Task: estimate the HSE06@PBE result for α-Zr2N2S (ε_biax = -1.5% in the (0001) plane).
Answer: theoretical band gap 1.64 eV
Measurements on Zr2N2S (P63/mmc) find an optical gap of 2.9 eV (film, nanostructure, 99 nm, ellipsometry).

Task: estimate the r2SCAN result for L1₂-ordered Pt3Ag.
Answer: E_form 0.01 eV/atom

Q: What does PBEsol give for nickeline (nickel arsenide)?
A: The bulk resistivity × MFP, basal plane is 8.348 10⁻¹⁶ Ω m² and the c-axis resistivity–mean free path product is 7.710 10⁻¹⁶ Ω m².

Q: What does RPBE give for D022 vanadium trialuminide (ε_biax = +2% in the (001) plane) (remark: doubtful)?
A: The density of states within about 0.2 eV of the Fermi energy is 0.211 states/eV per atom.